Calculated properties

When rhombohedral SnGeSSe [R3m] is calculated with PET-OMat-S (machine-learned potential), the bulk modulus B_0 is 34 GPa.

When rhombohedral K2O6BrCl [R3m] is calculated with SevenNet-0 (machine-learned potential), the bulk modulus B_0 is 13 GPa.

We ran DFT (PBEsol) on matlockite-type BaFCl [P4/nmm] and found that its bulk modulus B_0 is 48 GPa. Experimentally, it has a bulk modulus of 62 GPa.

We ran LAK on cubic TiSiO4 [F-43m] and found that its bulk modulus B_0 is 124 GPa.

When cubic ordered Cs0.75Rb0.25H [Pm-3m] is calculated with PET-OMAD-S (machine-learned potential), the bulk modulus B_0 is 8 GPa.

We ran DFT (PBEsol) on AlB2-type ZrB2 and found that its bulk modulus B_0 is 251 GPa. Experimentally, it has a bulk modulus of 218 GPa.

We ran PET-OMat-S (machine-learned potential) on cubic CoCuIn2 [Fm-3m] and found that its bulk modulus B_0 is 101 GPa.

We ran DFT (r2SCAN) on NbWAl6 [Cmmm] and found that its bulk modulus B_0 is 148 GPa.

When K3NaMg4Sb4 [I4mm] is calculated with PET-OMAD-S (machine-learned potential), the bulk modulus B_0 is 24 GPa.

We ran DFT (PBEsol) on Li2CaGeO4 [I-42m] (+1.5% biaxial strain in the (001) plane) and found that its bulk modulus B_0 is 87 GPa.

We ran DFT (PBEsol) on tetragonal TaVN [P4/nmm] and found that its bulk modulus B_0 is 301 GPa.

We ran DFT (PBEsol) on cubic ordered PbTe0.25S0.75 [Pm-3m] and found that its bulk modulus B_0 is 56 GPa.

We ran DFT (PBEsol) on tetragonal Zr2HfCN2 [I4/mmm] and found that its bulk modulus B_0 is 265 GPa.

When zinc blende ZnS [F-43m] is calculated with PET-OMAD-S (machine-learned potential), the bulk modulus B_0 is 76 GPa. When it is measured, the bulk modulus is 77.1 GPa.

We ran optB88-vdW on strontiofluorite (SrF2) and found that its bulk modulus B_0 is 73 GPa. Measurements on SrF2 (Fm-3m) find a bulk modulus of 69.9 GPa.

When rhombohedral CsO3Cl [R3m] is calculated with DFT (PBEsol), the bulk modulus B_0 is 16 GPa.

We ran DFT (LDA) on tetragonal SnZrSe4 [I-4] and found that its bulk modulus B_0 is 21 GPa.

We ran DFT (PBEsol) on tetragonal In3As2Sb [I-4m2] and found that its bulk modulus B_0 is 51 GPa.

We ran DFT (PBEsol) on cubic V3W [Fm-3m] and found that its bulk modulus B_0 is 229 GPa.

When A-type Y2O3 is calculated with DFT (PBEsol), the bulk modulus B_0 is 151 GPa. Experiment gives Y2O3 (Ia-3) a bulk modulus of 145 GPa.

When ScInN2 [P3m1] (-1% biaxial strain in the (0001) plane) is calculated with DFT (PBEsol), the bulk modulus B_0 is 147 GPa.

When B2 MgPd is calculated with DFT (PBEsol), the bulk modulus B_0 is 106 GPa.

When rock salt AgBr [Fm-3m] is calculated with PET-OMAD-S (machine-learned potential), the bulk modulus B_0 is 51 GPa. Measurements on it find a bulk modulus of 40.6 GPa (rock salt, single crystal, from stiffness constants).

When tetragonal MgZn2Te3 [I-4m2] is calculated with DFT (PBEsol), the bulk modulus B_0 is 45 GPa.

We ran PET-OMAD-S (machine-learned potential) on tetragonal PtAu [P4/mmm] and found that its bulk modulus B_0 is 218 GPa.

We ran PET-OMAD-S (machine-learned potential) on tetragonal AgPt [P4/mmm] and found that its bulk modulus B_0 is 181 GPa.

When rhombohedral LiAsH6 [R-3] is calculated with DFT (PBEsol), the bulk modulus B_0 is 22 GPa.

When zinc-blende AlP [F-43m] is calculated with DFT (PBE), the bulk modulus B_0 is 83 GPa. In experiments on it, the bulk modulus is 95 GPa.

We ran PET-OMAD-S (machine-learned potential) on B2 ScCd [Pm-3m] and found that its bulk modulus B_0 is 70 GPa.

We ran PET-OMAD-S (machine-learned potential) on rhombohedral K4BeP2 [R-3m] and found that its bulk modulus B_0 is 18 GPa.

We ran DFT (PBEsol) on hexagonal NbVC2 [P-6m2] and found that its bulk modulus B_0 is 249 GPa.

When trigonal ordered Cd0.5Zn0.5Se [P3m1] is calculated with PET-OMAD-S (machine-learned potential), the bulk modulus B_0 is 55 GPa.